Computed values

compound	space group	system	method	remark	highest Γ-point phonon frequency [cm⁻¹]	lab value
Pt8GaGe2	Immm	-	DFT (PBEsol)	without LO-TO splitting	216	-
Co4NiRhRu2	P4/mmm, No. 123	-	DFT (PBEsol)	without LO-TO splitting	263	-
BrGeP	P6_3mc, No. 186	at 3 GPa	rev-vdW-DF2	without LO-TO splitting	346	-
Ag3Ni2Ti3	R-3m, No. 166	-	SevenNet-l3i5 (machine-learned potential)	without LO-TO splitting	242	-
Ag2GaSbSe4	Cmme	-	PET-MAD-S 1.6 (machine-learned potential)	without LO-TO splitting	208	-
ClH4Na2O4Sc	P4/nmm, No. 129	on the lattice of Na2H4AlO4Cl	DFT (PBEsol)	without LO-TO splitting	3524	-
PbGd2NiO5	Immm	-	PET-OMat-S (machine-learned potential)	without LO-TO splitting	724	-
C2H9N4O4As	Cc, No. 9	at 0.5 GPa	rVV10	without LO-TO splitting	3415	-
AgPt7	R-3m, No. 166	-	SevenNet-l3i5 (machine-learned potential)	without LO-TO splitting	178	-
carbon ditelluride	Pbcn, No. 60	at 1 GPa	HSE06+D3	without LO-TO splitting	1142	-
cubic cesium hafnium bromide	-	on the lattice of Cs2PoBr6	DFT (PBEsol)	without LO-TO splitting	197	-
Ge2PbSSe2	Imm2, No. 44	-	MACE-MPA-0 (machine-learned potential)	without LO-TO splitting	205	-
Rb2HCl	P4/mmm	-	r2SCAN meta-GGA	without LO-TO splitting	397	-
Lu3TiSn2N2	P3m1	-	DFT (PBEsol)	without LO-TO splitting	473	-
HfNb3O6	R-3, No. 148	-	PET-OMat-S (machine-learned potential)	without LO-TO splitting	775	-
CoPd2Pt	Pmmm, No. 47	-	HSE06 hybrid DFT	without LO-TO splitting	209	-
Ni7O12Sc	Im-3, No. 204	-	CHGNet 0.3.0 (machine-learned potential)	without LO-TO splitting	529	-
BaCaOSb2Sr2	I4mm, No. 107	-	MACE-MPA-0 (machine-learned potential)	without LO-TO splitting	255	-
CO2	P42/mnm	-	r²SCAN+D3(BJ)	without LO-TO splitting	2371	CO2 (alpha-CO2 (cubic), Pa-3): highest zone-centre phonon 2344 cm⁻¹ (film, 65 K, infrared transmission spectroscopy)
Y2TeS	R3m	-	DFT-LDA	without LO-TO splitting	325	-
InNZr3	Pm-3m, No. 221	-	PET-OMAD-S (machine-learned potential)	without LO-TO splitting	535	-
Gd3Co2Zn	P4/mmm	-	PET-OMat-S (machine-learned potential)	without LO-TO splitting	140	-
BFeNi2	Pnma, No. 62	-	PET-OMat-S (machine-learned potential)	without LO-TO splitting	614	-
Ag2AlCa3	P4/mmm, No. 123	-	PET-OMat-S (machine-learned potential)	without LO-TO splitting	210	-
GeNiSi	Pnma, No. 62	-	PET-OMat-S (machine-learned potential)	without LO-TO splitting	383	-
LiAgAl2Se4	I-42m	-	BLYP	without LO-TO splitting	385	-
C22H19NOSe	P1, No. 1	at 1 GPa	r²SCAN+D3(BJ)	without LO-TO splitting	3215	-
MoO6W	P4mm, No. 99	-	PET-MAD-S 1.6 (machine-learned potential)	without LO-TO splitting	993	-
MoN5Ti4	I4/mmm, No. 139	-	GFN1-xTB (tight binding)	without LO-TO splitting	399	-
PbS5Zn4	I4/mmm, No. 139	-	MACE-MPA-0 (machine-learned potential)	without LO-TO splitting	302	-
Au4NiGa	Cmmm	-	DFT (PBEsol)	without LO-TO splitting	196	-
CoRu2Ta	Pmm2, No. 25	-	DFT (PBEsol)	without LO-TO splitting	225	-